Computed values

tetragonal Hg5CrNi2O8 (P4/mmm) | r2SCAN | volume: 13.1 Å³ per atom
triclinic Sr3Au2Sn3Pb (P1), Cm configuration, 67% heteroatomic pairs | PET-OMAD-S (machine-learned potential) | volume: 28.2 Å³ per atom
tetragonal Hg4ZnSeTe4 (I-4m2), -2% isotropic strain within the (001) plane | PBEsol | volume: 31.6 Å³ per atom
hexagonal In2PbC (P63/mmc) | HSE06 | volume: 20.8 Å³ per atom
Ti2ZnN MAX phase, +1% isotropic strain within the (0001) plane | PBEsol | volume: 13.0 Å³ per atom
monoclinic C10H8N2 (P21/c) | r2SCAN+rVV10 | volume: 10.1 Å³ per atom; vs lab value: volume 10.67 Å³/atom (100 K, diffraction)
hexagonal AgCu7 (P-6m2) | r2SCAN | volume: 13.5 Å³ per atom
monoclinic Cs4Ca4AsPSb2 (C2) | PBEsol | volume: 38.6 Å³ per atom